Calculations on MgCdAl₃InS₈ (R3m, rhombohedral) with LAK (remark: doubtful: it includes the strain energy of another functional's geometry) yield an energy relative to the composition-weighted average of MgCdIn₄S₈ and MgCdAl₄S₈ in their F-43m forms of 16.08 meV/atom. With PBE+D3, we obtain for a neutral Sn vacancy (site 2 of 2) in Sn3GeO8 (Immm) (24-atom cell) a total spin magnetic moment of the cell of 4 μB and a max. atomic spin moment ms of 0.644 μB. With HSE06@PBE, we obtain for cotunnite hafnium oxide (Pnma, orthorhombic) a theoretical lowest direct bandgap of 5.176 eV. In the lab, HfO2 (monoclinic, P21/c) shows a smallest direct gap of 5.61 eV (powder, 300 K, diffuse reflectance). With MACE-MPA-0 (machine-learned potential), we obtain for zirconium germanate (ZrGeO₄) (Cmmm, orthorhombic) a GH of 96.34 GPa, an E_Hill of 248.4 GPa, a ν (Hill average) of 0.289, a speed of sound (longitudinal, polycrystalline) of 7.707 km/s, a transverse acoustic velocity vT in polycrystalline form of 4.198 km/s and a θD from the mean sound velocity of 617.0 K. Calculations on ZnCdCr₄S₈ (F-43m, cubic) with PBEsol yield a max. atomic spin moment ms of 2.737 μB. With PBEsol, we obtain for La₇Sc (P-6m2, hexagonal) a V/N of 33 Å3/atom. With vdW-DF-cx, we obtain for a nitrogen dopant on a carbon site (N_C) (next to 4 Hf and 2 V) in VHf₂NbC₄ (Pmmm, orthorhombic) (25% N doping) a density of states N(E) averaged over approximately EF ± 0.4 eV of 0.481 states/eV per atom. With r²SCAN, we obtain for InGaO3 (R3c) (remark: doubtful: it includes the strain energy of another functional's geometry) an energy relative to the composition-weighted average of In₂O₃ and Ga₂O₃ in their R-3c forms of 21.04 meV/atom. With revPBE, we obtain for the (11-20) surface of CdZnSSe (P3m1) (6.2 Å film) an EA of 3.8 eV. Calculations on the (11-20) face of BeGeAs₂ (R3m, rhombohedral) (5.8 Å slab) with PBE yield a workfunction of 5.3 eV. With r²SCAN, we obtain for an oxygen dopant on a carbon site (OC) (site 2 of 3) in Ta₄WC₅ (R-3m, rhombohedral) (1 out of 20) (remark: doubtful: it includes the strain energy of another functional's geometry) a ΔE_sub of -2.1 eV. With PBEsol, we obtain for neutral zinc on the arsenic site (ZnAs) in tetragonal BaZn₂As₂ (supercell size: 25 atoms, reference: pure elements) a formation energy E_f of 2.2 eV. Calculations on the (100) face of ThGeTe (I4/mmm, tetragonal) (8.3 Å slab) with r²SCAN+SOC (remark: doubtful: the cells may differ in a second way, such as a distortion that only some of them made, so their differences needn't come from the stated change) yield a workfunction of 4.6 eV. Calculations on the (10-11) face of corundum-type indium sulfide (8.2 Å slab) with PBEsol yield a valence band maximum below the vacuum level of 6.7 eV. With optB88-vdW, we obtain for a sheet of SnBiSbTe4 (R3m) (1 layer) a formation enthalpy of -0.2 eV/atom. With PBE, we obtain for a titanium dopant on a tantalum site (TiTa) in TaWSi₄ (C2/m, monoclinic) (1 out of 6) a ΔE_sub of -0.1 eV. With r²SCANh, we obtain for the (100) face of Pb₃STe₂ (I4/mmm, tetragonal) (4.5 Å slab) a theoretical band gap of 1.8 eV. Calculations on the (11-20) face of Mg₃SSeTe (P3m1, trigonal) (6.4 Å slab) with PBEsol yield a valence band maximum below the vacuum level of 5.7 eV. With PBEsol, we obtain for the (11-20) face of iron monoantimonide (FeSb) (P6₃/mmc, hexagonal) (6.0 Å slab) (remark: doubtful: it includes the strain energy of another functional's geometry) a surface energy γ of 1.6 J m-2. With vdW-DF-cx, we obtain for HfSn₃Si₂Ge₂O₁₆ (Pmm2, orthorhombic) (remark: doubtful: it includes the strain energy of another functional's geometry) an energy relative to the composition-weighted average of Sn₂SiGeO₈ and Hf₂SiGeO₈ in their Immm forms of 4.982 meV/atom. Calculations on the (11-20) face of LiScTe₂ (R3m, rhombohedral) (9.2 Å slab) with r²SCAN yield a theoretical band gap of 1.1 eV. With r²SCAN, we obtain for the neutral lithium interstitial (Liᵢ) in weberite-type Na₂NiAlF₇ (44-atom simulation cell) a total spin magnetic moment of the cell of 7 μB and a max. atomic spin moment ms of 1.569 μB. Calculations on a (11-20)-oriented film of AlBN₂ (approx. thickness: 9 Å, orientation: {110} (parent cubic basis), substitution: As for outermost N) with PBE yield a valence band maximum below the vacuum level of 5.1 eV. Calculations on Bi₂Sb₂Se₃TeS₂ (Cm, monoclinic) with SevenNet-l3i5+D3(BJ) (machine-learned potential) yield a V/N of 27 Å3/atom.